Computed values

* Y-doped polar orthorhombic (Pca2_1) HfO2 with Y on 6.25% of cation sites, compensating vacancies on 1.56% and uncompensated vacancies on 1.56% of the O sites, fully relaxed Hf30Y2O62 supercell, one special quasi-random structure: DFT-r2SCAN (remark: not checked against measurements) lattice parameter a 5.256 Å, lattice parameter b 5.042 Å, cell parameter c 5.081 Å
* cobalt disilicide in Fm-3m, fluorite-type structure, under a constant hydrostatic pressure of 8 GPa: RPBE lattice parameter a 5.310 Å [measured: CoSi2 (cubic, Fm-3m) at ambient pressure: a = 5.364 Å]
* fluorite-type scandium dihydride: RPBE lattice parameter a 4.818 Å [measured: a = 4.783 Å (diffraction)]
* gadolinium-doped zinc blende Al0.83Sc0.17N, 16.7 at.% on the cation sublattice, fully relaxed Al32Sc8Gd8N48 supercell, one special quasi-random structure: DFT (LDA) (remark: not checked against measurements) lattice parameter a 4.566 Å
* rutile-structured TiO2 with Y-for-Ti and Cl-for-O substitutions (2 and 2, respectively, per 8-f.u. supercell), lowest arrangement found, stress-free, space group Imma, the ideal rutile cell's axes a ≤ b: DFT (LDA) (remark: not checked against measurements) lattice parameter a 4.800 Å, b 4.800 Å, unit-cell edge length c 3.145 Å, V/Z 35.95 Å^3, maximum deviation of the cell angles from 90° 7.1 degrees
* wurtzite GaN with 16.7% La on the cation sublattice, fully relaxed Ga40La8N48 supercell, one special quasi-random structure: DFT-HSE06 (remark: not checked against measurements) lattice parameter a 3.322 Å, cell parameter c 5.333 Å
* zinc blende GaN with O on 6.25% of the anion sites and compensating vacancies on 2.08% of the cation sites, stress-free, Ga47N45O3 cell: r2SCAN+rVV10 (remark: not checked against measurements) lattice parameter a 4.487 Å
* Ti2Sn3 in Cmce, b > c > a: DFT-r2SCAN lattice parameter a 5.966 Å, b 19.994 Å, cell parameter along the c axis 7.024 Å